Computed values

| Compound | Space group | System | Functional | Average volume per atom [Å³/atom] | experimental value |
|---|---|---|---|---|---|
| Ni₄GeSn | P6̄m2, no. 187 | pressure: 2.5 GPa | DFT (r2SCAN) | 12.4 | - |
| Pb₂STe | P4/mmm, no. 123 | - | DFT (PBE) | 31.6 | - |
| La₂RuNi₃Si₄ | P4mm, no. 99 | - | DFT (PBE) | 16.6 | - |
| Sr₃O₂Te | P3̄m1, no. 164 | - | DFT (PBEsol) | 22.2 | - |
| In₄Ga₂As₃Sb₃ | Amm2, no. 38 | pressure: 1.5 GPa | DFT (PBEsol) | 23.2 | - |
| V₂STe₂ | P3m1, no. 156 | (0001) plane strained biaxially by -2.4% | DFT (PBE) | 21.4 | - |
| Zr₃HfO₈ | Amm2, no. 38 | - | MACE-MPA-0+D3(BJ) (machine-learned potential) | 11.4 | - |
| SnSi11 | P3m1 | - | GFN1-xTB (tight binding) | 22.7 | - |
| In₅Ga₃Se₈ | P3m1, no. 156 | - | PET-OMAD-S+D3(BJ) (machine-learned potential) | 25.6 | - |
| K₃PBr₆ | Fm3̄m, no. 225 | - | vdW-DF-cx | 34.1 | - |
| Sn2Si4C3Ge3 | P3m1 | +1.6% uniaxial strain along [1-100] | rev-vdW-DF2 | 17.7 | - |
| LiVO₂ | R3̄m, no. 166 | [0001] axis strained uniaxially by -2% | DFT (PBEsol) | 8.1 | - |
| cubic BaTiO3 | Pm-3m | - | DFT (LDA) | 12.3 | volume 12.89 Å³/atom (diffraction) |
| TaNbN₂ | P6̄m2, no. 187 | - | DFT (PBE) | 11.0 | - |
| HfNb₃N₄ | R3̄m, no. 166 | - | DFT (PBEsol) | 10.7 | - |
| KCaZrTaO₆ | F4̄3m, no. 216 | pressure: 2 GPa | SevenNet-l3i5 (machine-learned potential) | 13.6 | - |